DFT results

tetragonal ThCu₂Si₂(100) surface (P4/nmm, tetragonal), thickness t = 4.1 Å by MACE-MPA-0 (machine-learned potential) → E_surf 1.27 J/m2
γ-GaSe (R3m) by rev-vdW-DF2 → computed direct band gap 0.647 eV; vs experiment: band gap = 2.1 eV (Photoluminescence)
orthorhombic Li₃AuS₂(010) surface (Ibam, orthorhombic), thickness t = 16.9 Å by DFT-PBEsol → E_surf 0.57 J/m2
AuInTe2 (P3m1), (11-20) surface, 9.1 Å film by PBE+D3(BJ) → valence band maximum below the vacuum level 5.05 eV